Computed values

[PET-OMAD-S (machine-learned potential)] molybdenum monoarsenide (I41md), -1% biaxial strain in the (001) plane: atomic volume = 15.7 Å^3/atom
[PBEsol] NdRh3C (Pm-3m): atomic volume = 14.5 Å^3/atom
[PBE] rock-salt HfN (Fm-3m): atomic volume = 11.6 Å^3/atom [measured: volume = 11.53 Å³/atom (diffraction)]
[r2SCAN] CdCu2O4Sn (P-3m1): atomic volume = 14.4 Å^3/atom
[PBE] InGa3Al2P6 (Pm), +1.5% uniaxial strain along [010]: atomic volume = 21.9 Å^3/atom
[PBEsol] CN2NbZr2 (Cm), Cm order with 67% unlike pairs: atomic volume = 12.5 Å^3/atom
[PET-OMat-S (machine-learned potential)] Rb2VPAs (Immm), at 3 GPa: atomic volume = 26.3 Å^3/atom
[r2SCAN] BGaN2 (P3m1), +0.8% biaxial strain in the (0001) plane: atomic volume = 8.8 Å^3/atom
[r2SCAN] AlInP2Sn4 (P-6m2): atomic volume = 24.1 Å^3/atom
[MACE-MPA-0 (machine-learned potential)] MnFe2Co (R-3m), +1% uniaxial strain along [11-20]: atomic volume = 11.2 Å^3/atom
[MACE-MPA-0 (machine-learned potential)] CSi3 (R3m): atomic volume = 14.7 Å^3/atom
[PET-OMat-S (machine-learned potential)] AuHf2 (I4/mmm), -1.5% uniaxial strain along [100]: atomic volume = 20.4 Å^3/atom [measured: unstrained AuHf2 (I4/mmm): volume = 20.19 Å³/atom (diffraction)]
[GFN1-xTB (tight binding)] Al2AsP (P-4m2): atomic volume = 21.4 Å^3/atom
[r2SCAN] Nb2Ru5Ta2Ti (P4/mmm), +1.5% biaxial strain in the (001) plane: atomic volume = 15.8 Å^3/atom
[WC] Al3O8ScZn2 (R-3m): atomic volume = 10.1 Å^3/atom
[EAM (force field)] purple plague (AuAl2) (Fm-3m), at 16 GPa: atomic volume = 16.6 Å^3/atom [measured: AuAl2 (Fm-3m) at ambient pressure: volume = 18.00 Å³/atom (diffraction)]
[PBEsol] barium titanium sulfide (P63/mmc): atomic volume = 21.8 Å^3/atom [measured: volume = 22.92 Å³/atom (diffraction)]
[rev-vdW-DF2] BiFeO3 (P4mm): atomic volume = 13.1 Å^3/atom [measured: BiFeO3 (R3c): volume = 12.47 Å³/atom (295 K, diffraction)]
[PBEsol] sodium scandium tetrafluoride (P-6), +2% biaxial strain in the (11-20) plane: atomic volume = 10.8 Å^3/atom [measured: unstrained NaScF4 (P31): volume = 12.50 Å³/atom (293 K, diffraction)]
[SevenNet-l3i5 (machine-learned potential)] Hf3O (R-3c): atomic volume = 17.5 Å^3/atom
[PET-OMat-S (machine-learned potential)] ClNPt2 (P-4m2), -1.6% biaxial strain in the (001) plane: atomic volume = 15.5 Å^3/atom
[MACE-MPA-0 (machine-learned potential)] molybdenum diselenide (Pa-3): atomic volume = 19.6 Å^3/atom
[PW91] rock-salt titanium monoboride (Fm-3m): atomic volume = 11.6 Å^3/atom [measured: TiB (Pnma): volume = 10.67 Å³/atom (diffraction)]
[PBE] CdO2Zn (P-4m2): atomic volume = 14.4 Å^3/atom